Calculated properties

Within HSE06, PdTe2 (P-3m1) (+1.5% biaxial strain in the (10-10) plane) is found to have a calculated Eg of 0.0 eV. When unstrained PdTe2 (P-3m1) is measured, the band gap is 0 eV (a metal, no gap). Within EAM (force field), TaWCo6 (Pmm2) (+2% biaxial strain in (001), no Poisson relaxation) is found to have an energy difference ΔE with respect to the unstrained lattice of 14.31 meV atom⁻¹ and a mean in-plane stress (negative in compression) of 8.885 GPa. Within LDA, D019 Ti3In (P6_3/mmc) ((0001) in-plane biaxial strain of +1%) is found to have a mean density of states in a window of roughly ±0.2 eV centred on EF of 1.057 states/eV per atom. C12H32N2Se9 (C2) was studied in TM (remark: doubtful), where its average electron effective mass equals 4.50 mₑ. Within vdW-DF2, tellurite (TeO2) (pressure: 8 GPa) is found to have an average electron effective mass of 0.55 mₑ. Within HSE12, Rh4Cu2In2BC (I4/mmm) (shear strain of +2.25% between the [110] and [001] directions) is found to have a mean density of states in a window of roughly ±0.2 eV centred on EF of 0.161 states/eV per atom, an energy difference ΔE with respect to the unstrained lattice of 0.704 meV atom⁻¹ and a shear stress component of 0.745 GPa. Within r²SCAN+rVV10, NbNi2CoAl2 (Pmma) is found to have a mean atomic volume of 12 A^3/atom. Ta7Ir (Pm-3) was studied in HSE06, where its mean density of states in a window of roughly ±0.2 eV centred on EF equals 0.532 states/eV per atom. Within r²SCAN+D3(BJ), C10H12O8 (P-1) (pressure: 3 GPa) is found to have a calculated direct band gap of 3.233 eV. Within GFN1-xTB (tight binding), Ga2Al4P5As (P3m1) is found to have an incompressibility of 59 GPa. Within HSE06, HfPd3Si5 (Imm2) is found to have a calculated Eg of 0.0 eV. Hf4NbFe5 (P4/mmm) (FM) was studied in PBEsol, where its mean atomic volume equals 15 A^3/atom. Within SevenNet-0 (machine-learned potential), La6In2SnGe (F222) is found to have a Hill shear modulus of 7.03 GPa, an aggregate Young's modulus Y (VRH) of 19.72 GPa, a Poisson's ratio (Voigt–Reuss–Hill average) of 0.402, a polycrystalline longitudinal elastic wave velocity vl of 2.570 km s⁻¹, a transverse wave speed cT in a polycrystalline solid of 1.040 km s⁻¹ and an elastic Debye temperature θD of 110.4 K. BiNbO4 (Cmc2_1) (under uniaxial strain of +2% in the [010] direction) was studied in HSE06, where its calculated Eg equals 3.6 eV. Measurements on unstrained BiNbO4 (phase not stated) find a band gap of 3.5 eV. Within r2SCAN, Hf4CO (Pmm2) is found to have a ΔHf of -1.3 eV per atom. Within r2SCAN, NbRu2Fe (P4/mmm) is found to have a calculated Eg of 0.0 eV.